At the r²SCAN+D4 level, PtIBr [P21/c] shows a magnetic moment of 0.0 μB per atom.

At the r²SCAN level, Li6NBr3 [I4/m] shows an atomic volume of 18 Å^3/atom. When Li6NBr3 (Fm-3m) is measured, the volume is 17.59 Å³/atom (diffraction).

At the r²SCAN level, Rb2NaLaSb2 [P-4m2] shows an atomic volume of 41 Å^3/atom.

According to r²SCAN+rVV10, RbReN3Cl5 [Immm] has a highest magnetic moment on any atom of 1.00 μB, a magnetization of 0.00 T and an energy of the lowest non-ferromagnetic order relative to the ferromagnetic state of -137 meV per magnetic atom.

According to r²SCAN, La2CoGeO6 [P21/c] has a mass density of 7.05 g/cm³ and an E_coh per atom of 6.07 eV per atom.

At the r²SCAN level, Ti3Ni3ZnSi2 [P-62m] shows a magnetic moment of 0.0 μB per atom.

According to PBE, Li6NH3 [Pm-3n] has a formation enthalpy of -0.3 eV per atom.

According to PBE, HP-bismuth trioxide [P31c] has a magnetic moment of 0.0 μB per atom.

According to r²SCAN, Zr3TiAs2 [Pmn21] (remark: the magnetic order is undecided) has a highest magnetic moment on any atom of 0.61 μB, a magnetization of 0.00 T, a spin polarization ratio at the Fermi energy (absolute value) of 0.0 % and an energy of the lowest non-ferromagnetic order relative to the ferromagnetic state of -1.8 meV per magnetic atom.

According to HSEsol, caesium hexachlorotantalate [C2/c] has a magnetic moment of 0.0 μB per atom.

According to r²SCAN+U, Fe2Mo2O9 [I4/m] has a formation enthalpy of -1.8 eV per atom.

According to GW (G0W0 from HSE06), K2TlVS4 [I-42m] (start: HSE06) has a theoretical band-gap energy of 3.1 eV.

At the r²SCAN level, ThRu2B2 [Fddd] shows a mass density of 10.19 g/cm³, an E_compound − E_competing phases of -58 meV per atom, an E_coh per atom of 6.82 eV per atom and an electronic density of states at the Fermi level N(EF) of 0.28 per eV per atom.

At the r²SCAN+rVV10 level, Rb2MnSe2 [Ibam] shows a G of 9 GPa and an elastic modulus (E) of 23 GPa.

At the r²SCAN level, GdIr [Fm-3m] shows a G of 25 GPa and an elastic modulus (E) of 70 GPa.

At the r²SCAN+U level, Rb2CeF6 [Cmcm] shows a magnetic moment of 0.0 μB per atom.

According to r²SCAN+U, Ba4Co2Sc2O11 [R-3m] has a highest magnetic moment on any atom of 2.93 μB, a magnetization of 0.00 T and an energy of the lowest non-ferromagnetic order relative to the ferromagnetic state of -10 meV per magnetic atom.

At the r²SCAN level, Zr2AgB2 [P63/mmc] shows a formation enthalpy of -0.6 eV per atom.

At the r²SCAN+rVV10 level, TaNI [Pmmn] shows a formation enthalpy of -0.9 eV per atom.

According to r²SCAN, barium tetrahydroaluminate [R-3m] has a formation enthalpy of -0.3 eV per atom.

At the r²SCAN+rVV10 level, LaMnSnH [P4/nmm] shows a formation enthalpy of -0.7 eV per atom.

According to PBE, Tl3GaF6 [P21/c] has a magnetic moment of 0.0 μB per atom.

At the r²SCAN level, K2Sr(O2)2 [P63/mmc] shows a high-frequency dielectric constant ε∞ (r2SCAN) of 2.85.

At the r²SCAN+rVV10 level, FeAl4(PO4)5 [P-1] shows a theoretical band-gap energy of 2.6 eV.